{"formula": "Br4GaHg", "sg": "P-1, #2", "xc": "r2SCAN+D3(BJ)", "longest distance from Hg to its first shell of neighbours [Å]": 2.645}
{"formula": "ILi2O6Y", "sg": "R-3, #148", "case": "pressurized to 16 GPa", "xc": "r2SCAN", "remark": "without LO-TO splitting", "highest zone-center phonon frequency [cm⁻¹]": 830}
{"formula": "Li2MgSb2Zn", "sg": "P-4m2, #115", "xc": "PBEsol", "remark": "doubtful", "static dielectric constant": 17.8}
{"formula": "AlBa", "sg": "Cmcm, #63", "xc": "PET-MAD-S 1.6 (machine-learned potential)", "volume [Å³ per atom]": 37.7}
{"formula": "AgCl2Cs", "sg": "P4/nmm, #129", "xc": "r2SCAN", "volume [Å³ per atom]": 31.6, "experimental value": "AgCl2Cs (Cmcm): volume = 29.84 Å³/atom (diffraction)"}
{"formula": "S4Se2Ti3", "sg": "C2/m, #12", "xc": "HISS", "remark": "doubtful", "computed band gap [eV]": 0.74}
{"formula": "CoPd7", "sg": "Fm-3m, #225", "xc": "EAM (force field)", "longitudinal speed of sound in a polycrystal [km/s]": 4.887, "transverse speed of sound in a polycrystal [km/s]": 2.214, "elastic Debye temperature [K]": 305.9}
{"formula": "AgSn5", "sg": "Cmmm, #65", "xc": "r2SCAN", "volume [Å³ per atom]": 25.6}
{"formula": "MoV3", "sg": "Fm-3m, #225", "xc": "PBEsol", "volume [Å³ per atom]": 13.5}
{"formula": "Cu2ZnSnSeTe3", "sg": "Cm", "case": "+2% biaxial strain in the (001) plane", "xc": "HSE06", "energy relative to the unstrained cell [meV/atom]": 4.381, "mean in-plane stress, positive in tension [GPa]": 1.247}
{"formula": "BaO4Sr3", "sg": "Pm-3m, #221", "case": "ε_biax = +2% in the (001) plane", "xc": "HISS", "lowest optical phonon at the zone centre (negative if imaginary) [cm⁻¹]": 81.36}
{"formula": "body-centered tetragonal In", "case": "+1% uniaxial deformation along [001]", "xc": "HSE06", "density of states within about 0.2 eV of the Fermi level [states/eV per atom]": 0.369, "mean Fermi velocity [10⁵ m/s]": 17.64}